First-principles data

CrPd<sub>6</sub>Zn [P4/mmm], spins 120° spiral / AM05 / net spin moment: 0.00 μB/atom
ScNi2TaO6 [R3] / HSE06 / V/N: 10.8 A^3/atom
CuAs2O6 [P-1], -2.4% uniaxial strain along [010], other dimensions held / LMBJ / largest on-site spin moment: 0.807 μB
Ti<sub>3</sub>STe<sub>5</sub> [P3m1], +3% biaxial strain in the (0001) plane / rev-vdW-DF2 / calculated E<sub>g</sub>: 0.00 eV
ordered Ni<sub>3</sub>In<sub>0.5</sub>Al<sub>0.25</sub>Ga<sub>0.25</sub> [I4/mmm], -2.4% biaxial strain in the (001) plane / PET-OMat-S (machine-learned potential) / strain energy per atom: 8.273 meV/atom / mean in-plane stress (negative in compression): -4.836 GPa
Sr<sub>4</sub>Sn<sub>3</sub>O<sub>10</sub> [I4/mmm], +1.6% biaxial strain in the (100) plane / r²SCAN+rVV10 / m<sub>e</sub>*: 0.31 m_0
Fe<sub>5</sub>RhCu<sub>2</sub> [I4/mmm] / PBEsol / calculated E<sub>g</sub>: 0.00 eV
GaAl<sub>2</sub>As<sub>3</sub> [P3m1] / optB88-vdW / calculated E<sub>g</sub>: 1.05 eV
BaPbSn<sub>2</sub>O<sub>6</sub> [Pmm2], -4.5% biaxial strain in the (010) plane, other dimensions held / r2SCAN (remark: doubtful) / directionally averaged hole effective mass (harmonic mean): 0.930 m_0
La<sub>2</sub>S<sub>2</sub>Te [R3m] / HSE06+D3(BJ) / calculated E<sub>g</sub>: 2.06 eV
RhIn<sub>2</sub> [I4/mcm] / r2SCAN / DOS within ~0.4 eV of E<sub>F</sub>: 0.473 states/eV per atom / G<sub>VRH</sub>: 44.02 GPa / VRH Young's modulus: 97.80 GPa / C<sub>11</sub>: 96.30 GPa / C<sub>12</sub>: 47.18 GPa / C<sub>13</sub>: -0.69 GPa
Hf<sub>3</sub>PO [Cmcm] / SevenNet-l3i5 (machine-learned potential) / V/N: 15.8 A^3/atom
CdGa<sub>2</sub>SiO<sub>6</sub> [R3] / r2SCAN (remark: doubtful) / directionally averaged hole effective mass (harmonic mean): 2.137 m_0
Fe2CoNi5 [Pmmm] / PBEsol / DOS within ~0.2 eV of E<sub>F</sub>: 0.666 states/eV per atom / DOS spin polarization near E<sub>F</sub>: -54.29 % / largest on-site spin moment: 2.756 μB
Cu2ZnSnS4 [Aem2] / r2SCAN / E<sub>form</sub>: -0.50 eV atom⁻¹; vs experimental value: Cu2ZnSnS4 (I-4): formation enthalpy -468 kJ/mol (at 298 K, by reaction calorimetry from simple sulphides)
Mn<sub>4</sub>CoPd<sub>15</sub> [P4/mmm] / SOGGA (remark: doubtful: it includes the strain energy of another functional's geometry) / E<sub>form</sub>: -0.13 eV atom⁻¹